First-principles data

- monoclinic PaZrBr5 (P2_1/m): r²SCAN+rVV10 sizes of spin moments (with spin-orbit coupling, Pa) 1.31 μB, net spin moment (with spin-orbit coupling) 1.85 μB per formula unit
- rhombohedral Ta2V3Ga (R-3m): r²SCAN shear modulus 75.6 GPa, Young's modulus 201 GPa, Poisson ratio 0.33, density 10.8 g/cm³, hydrostatic bulk modulus 197 GPa, universal anisotropy index 0.44
- triclinic C26H20FeN10O4S2 (P-1): r²SCAN+rVV10 nearest neighbours (Fe–N) 2.04 Å
- C12H13N3O3 (P-1): r²SCAN+rVV10 elastic constant (C11) 24.8 GPa, elastic constant (C12) 4.9 GPa, elastic constant (C13) 7.9 GPa, elastic constant (C22) 35.7 GPa, elastic constant (C23) 17.2 GPa, elastic constant (C33) 50.2 GPa
- monoclinic Cu2SnTe3 (Cc): r²SCAN+rVV10 resistivity times mean free path along worst axis 609 ×10⁻¹⁶ Ω m²
- monoclinic La4MnZn (C2/m): r²SCAN electrons per atom (filled shells, Zn 3d) 9.9, band centre from the Fermi level (filled shells, Zn 3d) -7.12 eV
- monoclinic CaRuO4F (C2/m): r²SCAN largest spin moment within a sphere 0.36 μB
- RbFeInCl6 (C2): r²SCAN+U+rVV10 site moments (Fe) 3.62 μB
- hexagonal Y3HfBi5 (P6_3/mcm): r²SCAN+rVV10 mean interband ε2 from 800 to 2500 nm 27
- Ba3Be2[B4O9(OH)](BO3) (Cm): r²SCAN energy of formation -2.80 eV/atom
- orthorhombic Ba3Al2SnGe (Imm2): r²SCAN elastic constant (C44) 19.8 GPa, elastic constant (C55) 14.5 GPa, elastic constant (C66) 30.7 GPa
- monoclinic Ba2ZnPN (P2_1/m): r²SCAN+rVV10 mean Bader basin volume (Ba) 27.4 Å³, mean Bader basin volume (Zn) 15.9 Å³, mean Bader basin volume (P) 34.6 Å³, mean Bader basin volume (N) 18.0 Å³
- cubic Sr2YAsO6 (Fm-3m): r²SCAN elastic constant (C11) 312 GPa, elastic constant (C12) 82.6 GPa, elastic constant (C44) 69.0 GPa
- Y6C2SeS3 (C2/m): r²SCAN (remark: metallic, and in good metals electrons carry most of the heat) bulk over shear modulus 1.44, longitudinal sound speed 6.18 km/s, transverse sound speed 3.71 km/s, mean sound speed 4.11 km/s, Debye temperature 449 K, minimum lattice thermal conductivity 1.0 W/(m K)
- monoclinic Ac2BiNiO6 (C2/m): r²SCAN+U states at the Fermi level per eV per atom of its element (Bi 6s) 0.32, states at the Fermi level per eV per atom of its element (Bi 6p) 0.002, states at the Fermi level per eV per atom of its element (Ni 3d) 0.094, states at the Fermi level per eV per atom of its element (Ac 6d) 0.008, states at the Fermi level per eV per atom of its element (Ac 5f) 0.009, states at the Fermi level per eV per atom of its element (O 2p) 0.13
- orthorhombic BaPt2B (Ima2): r²SCAN states at the Fermi level per eV per atom of its element (Ba 5d) 0.40, states at the Fermi level per eV per atom of its element (Pt 5d) 0.25, states at the Fermi level per eV per atom of its element (B 2p) 0.50
- trigonal Mn3Si2Te6 (P-31c): HSE calculated least direct gap 1.51 eV, calculated band gap with spin-orbit coupling 1.06 eV
- Am2O2Se (P-3m1): r²SCAN sizes of spin moments (with spin-orbit coupling, Am) 5.24 μB, net spin moment (with spin-orbit coupling) 11.68 μB per formula unit
- rhombohedral YRh2Pt (R-3m): r²SCAN states at the Fermi level 0.45 per eV per atom
- trigonal Li4P2S6 (P-3m1): r²SCAN electron mass (in the ab plane) 0.52 m_e, electron mass (along c) 3.5 m_e
- Sr2RhSnO6 (P21/c): r²SCAN volume 12.7 Å³/atom
- K2DyHoSe4 (P2/m): r²SCAN+rVV10 energy of formation -2.06 eV/atom
- monoclinic NaLiCeS3 (P2_1/m): r²SCAN nearest neighbours (Li–S) 2.58 Å, nearest neighbours (Ce–S) 2.59 Å, nearest neighbours (Na–S) 2.82 Å
- rhombohedral Na4Cr3NpS8 (R-3m): r²SCAN energy of formation -1.38 eV/atom
- orthorhombic ScZr5Al6 (Immm): r²SCAN mean Bader basin volume (Sc) 12.2 Å³, mean Bader basin volume (Zr) 17.8 Å³, mean Bader basin volume (Al) 21.5 Å³
- RbMnScSe3 (Cmcm): r²SCAN+rVV10 mean Bader charge (Rb) 0.82 e, mean Bader charge (Mn) 1.02 e, mean Bader charge (Sc) 1.80 e, mean Bader charge (Se) -1.21 e
- tetragonal InTe (P4/m): r²SCAN+rVV10 volume 36.4 Å³/atom; vs measured: InTe (Fm-3m): volume = 29.22 Å³/atom (diffraction)
- tetragonal La12Y3In (P4/mmm): r²SCAN shear modulus 19.7 GPa, Young's modulus 47.9 GPa, Poisson ratio 0.22, density 5.82 g/cm³, hydrostatic bulk modulus 28.4 GPa, universal anisotropy index 0.83
- monoclinic C6H8Cl2N4O8 (P2_1/c): r²SCAN+rVV10 shifted to the HSE06 gap refractive index at long wavelengths 1.71, electronic permittivity 2.91, refractive index at 589 nm 1.73, birefringence at long wavelengths 0.252, birefringence at 589 nm 0.275, Abbe number 38
- Cs4VCl6 (P4/mnc): r²SCAN+U+rVV10 energy of formation -2.08 eV/atom
- monoclinic CuAg2Zn8 (C2/m): r²SCAN interband ε2 (3 eV) 8.9, interband ε2 (5 eV) 3.4
- rhombohedral La4YSc3Se8 (R-3m): r²SCAN plasma frequency 4.64 eV, rms Fermi velocity 6.12 ×10⁵ m/s, resistivity times mean free path 15.0 ×10⁻¹⁶ Ω m², lowest plasma frequency 4.51 eV, highest plasma frequency 4.90 eV, resistivity times mean free path along best axis 13.4 ×10⁻¹⁶ Ω m²